Simulation summary

1. NaLiSc2Te4 in P4/mmm: DFT-PBE bulk modulus B 46 GPa
2. elemental iron (Fe) in Fm-3m, #225: PET-OMat-S (machine-learned potential) bulk modulus B 107 GPa [experimental value: Fe (body-centered cubic, Im-3m): bulk modulus = 166.4 GPa (ultrasonic)]